First-principles data

Task: estimate the r²SCAN+rVV10 result for a neutral missing W atom in tungsten hexaazide (P3̄).
Answer: vacancy-induced change in total magnetic moment 0.00 μB

Task: estimate the r²SCAN+rVV10 result for HoAgSe2 (P212121) (remark: 4f moments left out).
Answer: magnetic moment per atom 0.00 μ_B/atom

Task: estimate the r²SCAN+rVV10 result for carbonyl sulfide (R3m).
Answer: self-trapped hole level depth 1.12 eV and self-trapped hole (STH) binding energy 0.251 eV

Q: What does r²SCAN+rVV10 give for a (112)-oriented surface of Ga₂GeSe (P4̄m2)?
A: The E_surf is 0.73 J/m2.

Task: estimate the r²SCAN+rVV10 result for HfAu3 (Pmmn).
Answer: modulus of elasticity in shear 57 GPa and modulus of elasticity in tension 155 GPa

Q: What does r²SCAN give for LaHfPt (I4/mmm)?
A: The magnetic moment per atom is 0.00 μ_B/atom.

Q: What does r²SCAN give for PdV₂O₆ (P1̄)?
A: The modulus of elasticity in shear is 41 GPa and the modulus of elasticity in tension is 103 GPa.

Task: estimate the r²SCAN result for HP-bismuth oxide (P31c).
Answer: heat of formation -1.25 eV per atom
Experiment gives Bi2O3 (P21/c) a formation enthalpy of -570.7 kJ/mol (298 K, Kubaschewski thermochemical tables).

Task: estimate the r²SCAN result for Ti₃C₂ (P3̄m1).
Answer: B_0 166 GPa

Q: What does HSE06 give for Ca₃GeO (Pnma)?
A: The computed direct gap E_g^dir is 0.64 eV and the computed band gap including spin-orbit coupling is 0.59 eV.
Experimentally, Ca3GeO (Imma) has an optical gap of 0.8 eV (from a Tauc plot for a direct gap, at room temperature, by diffuse reflectance, on a pressed powder).

Task: estimate the r²SCAN result for BiMn₂O₆ (P3̄1m).
Answer: modulus of elasticity in shear 88 GPa and modulus of elasticity in tension 224 GPa

Q: What does r²SCAN give for YGa (Cmcm)?
A: The cell volume per atom is 23.9 Å^3/atom.
Experiment gives YGa (Cmcm) a volume of 23.79 Å³/atom (diffraction).

Q: What does HSE06 give for Rb₂TeSe₄ (C2/m)?
A: The computed energy band gap is 1.66 eV.

Task: estimate the LDA against the same mixture relaxed again result for Zr₂Ti₂GaC₃ (P6₃/mmc) (compare: mixture).
Answer: E(compound) − E(competing-phase mixture) in DFT-LDA 46 meV per atom

Task: estimate the r²SCAN result for Sr2IrO4 (I4/mmm).
Answer: modulus of elasticity in shear 68 GPa and modulus of elasticity in tension 178 GPa

Task: estimate the r²SCAN result for ScGaN₂ (Pna2₁).
Answer: magnetic moment per atom 0.00 μ_B/atom